Calculated properties

Compound & Space group & Case & Functional & Remark & Result & expt. \\
\hline
ordered Ga$_{0.2}$In$_{0.8}$P$_{0.4}$As$_{0.6}$ & Imm2, orthorhombic & +2% biaxial strain parallel to (001) & PBEsol & - & volume 26.3 Å³/atom & - \\
AgCd$_2$InSe$_4$ & Cm, monoclinic & - & r2SCAN & - & density 5.563 g/cm³; mean distance to the nearest neighbour 2.606 Å; lattice constant a 15.83 Å; lattice constant b 4.313 Å; lattice constant c 7.491 Å; β of the conventional cell 117.0 ° & - \\
Ba2HFI2 & No. 115 & - & HSE06 & - & computed band gap 4.57 eV & - \\
CmPd$_2$ & Fd$\bar{3}$m, cubic & - & PBEsol+SOC & not the ground state & net moment 2.22 μB/atom & - \\
LaPtSiSn$_2$ & I4mm, tetragonal & - & PBEsol & - & lowest optical phonon at the zone centre (negative if imaginary) 69.50 cm⁻¹ & - \\
epsilon-FeSi & P213 & +3% biaxial strain in the (001) plane, other dimensions held & r2SCAN & - & computed band gap 0.27 eV & unstrained FeSi (cubic B20, P213): band gap 0.07 eV (single crystal, infrared reflectivity) \\
Co$_2$GaHf & P4/mmm, tetragonal & -3% biaxial strain parallel to (001) & HSE06 & - & lowest optical phonon at the zone centre (negative if imaginary) 107.6 cm⁻¹ & - \\
La2AgC & R-3m & - & r2SCAN & - & energy of formation -0.19 eV/atom & - \\
Mo2CSi & Imm2 & - & r²SCAN+rVV10+SOC & - & volume 11.9 Å³/atom & - \\
CaHfNa$_2$Te$_4$ & P2/m, monoclinic & external pressure of 4 GPa & HSE06 & - & lowest optical phonon at the zone centre (negative if imaginary) 48.84 cm⁻¹ & - \\
BaCuAlSi2 & I-4m2 & +0.8% uniaxial strain along [001] & r2SCAN & - & lowest optical phonon at the zone centre (negative if imaginary) 33.29 cm⁻¹ & - \\
Ag$_5$Ge & C2/m, monoclinic & - & PBEsol & - & density of states within about 0.2 eV of the Fermi level 0.301 states/eV per atom & - \\
F$_6$IrZn & R$\bar{3}$, rhombohedral & - & MACE-MPA-0 (machine-learned potential) & - & elastic constant C44 29.29 GPa; Poisson's ratio (Hill average) 0.190; longitudinal speed of sound in a polycrystal 3.156 km/s; transverse speed of sound in a polycrystal 1.952 km/s; elastic Debye temperature 265.9 K & - \\
CuInSTe & I2$_1$2$_1$2$_1$, orthorhombic & - & r2SCAN & doubtful: the gap is so narrow that the bands may be inverted & hole mass (harmonic mean over directions) 0.128 m_e & - \\
ordered Sn$_{0.5}$Ge$_{0.5}$ & P6$_3$mc, hexagonal & uniaxial [0001] strain of +1% & HSEsol & - & computed band gap 0.00 eV & - \\
AuCuMgPd & Pmmm, orthorhombic & fixed MgPtPdAu cell & r2SCAN & - & mean distance to the nearest neighbour 2.801 Å; mean distance from the Cu site to its 12 nearest neighbours 2.816 Å & - \\